RPBE run on TbMnO3 (Pnma) (remark: 4f moments left out) finished: spin magnetic moment μS on the manganese atom = 3.08 μB; vs expt.: ordered moment = 3.95 μB (for Mn, the largest moment in an elliptical cycloid, at 12 K, by neutron diffraction, on a powder)
revTPSS run on Y3Sc2Al3O12 (Ia-3d) finished: calculated E_gap = 4.42 eV; vs expt.: band gap = 6.0 eV (garnet, 298 K)
HSEsol run on Li2ZnSnSe4 (Pc) finished: calculated Eg^dir = 2.59 eV; vs expt.: band gap = 1.87 eV (monoclinic)
HSEsol run on Li2ZrF6 (P-31m) finished: highest Γ phonon frequency (with NAC) = 643 cm-1